DFT results

B2 ThP was studied in PET-MAD-S 1.6 (machine-learned potential), where its volume equals 22.6 Å³ per atom. In experiments on ThP (Fm-3m), the volume is 24.80 Å³/atom (diffraction).

A neutral S-on-Se antisite in HfSSe in P3m1 (under +1% of biaxial strain in the (0001) plane, 27-atom cell) was studied in PBE+D3(BJ), where its mean outward shift of the defect site's first shell of neighbours equals -0.022 Å and its largest shift of a host atom equals 0.023 Å.

The neutral Mo_Ru defect in RuMo in #187 (+1.2% biaxial strain in the (0001) plane, 36-atom supercell) was studied in r2SCAN meta-GGA, where its density of states within about 0.4 eV of the Fermi level equals 0.948 states/eV per atom.

Within PBEsol+U, Ni₂Co₃Gd in #65 (remark: not the ground state) is found to have a net moment of 1.98 μB per atom.

Within r2SCAN meta-GGA, the neutral Geᵢ defect in Si₂CGe in #25 (supercell of 32 atoms) is found to have a density of states within about 0.4 eV of the Fermi level of 0.130 states/eV per atom.

Within r2SCAN meta-GGA, MnFe2Ni in P4mm is found to have a calculated band gap of 0.00 eV.

Within r2SCAN meta-GGA, the neutral V_Mg defect (site 6 of 7) in SnMg₁₄Li in #38 (supercell of 32 atoms) is found to have a density of states within about 0.4 eV of the Fermi level of 0.362 states/eV per atom.

InGaSSe in P-3m1 was studied in r²SCAN+rVV10, where its hole mass (harmonic mean over directions) equals 0.281 m_e.

Within DFT (PBE), Nb substituting for Ti in Hf2Ti2C3N in R-3m (1 in 8) is found to have a lattice constant a of 3.184 Å, a lattice constant c of 30.84 Å, a mean distance from the doped site to its 6 nearest neighbours of 2.236 Å and a change in volume per atom of 0.535 %.

Within DFT-LDA, the neutral Te_Bi defect in a sheet of BiSrTe₂F (supercell of 20 atoms) (remark: doubtful) is found to have a net spin moment of the cell of 0.070 μB and a largest spin moment on one atom of 0.016 μB.

Within DFT-LDA, the neutral Al_Ca defect in Al₂CaSi₂ in #164 (+1% biaxial strain in the (0001) plane, 30-atom supercell) is found to have a density of states within about 0.4 eV of the Fermi level of 0.208 states/eV per atom.

The (100) surface of Sr2ZrTiO6 in I4/m (5.6 Å film) was studied in LDA+U, where its electron affinity equals 1.41 eV.

Within DFT (PBE), the (100) surface of Ni2InSb in Pmn21 (3.8 Å film) is found to have a density of states within about 0.2 eV of the Fermi level of 0.889 states/eV per atom.

In5Sb4Bi in Imm2 was studied in DFT (PBEsol), where its lattice constant a equals 4.658 Å, its lattice constant b equals 23.20 Å, its lattice constant c equals 6.536 Å, its density equals 5.973 g/cm³, its mean distance to the nearest neighbour equals 2.832 Å and its shortest distance between two atoms equals 2.824 Å.

Within r2SCAN meta-GGA, the Sb_Cd defect in a sheet of CdCl₂ (25% Sb-doped) is found to have a height between the outermost atoms of 3.095 Å, a mean distance from the doped site to its 6 nearest neighbours of 2.891 Å and a change in area per atom of 7.251 %.

The neutral V_Au defect in Au₂O in #224 (supercell of 24 atoms) was studied in r2SCAN meta-GGA (remark: doubtful), where its mean outward shift of the defect site's first shell of neighbours equals -0.138 Å and its largest shift of a host atom equals 0.138 Å.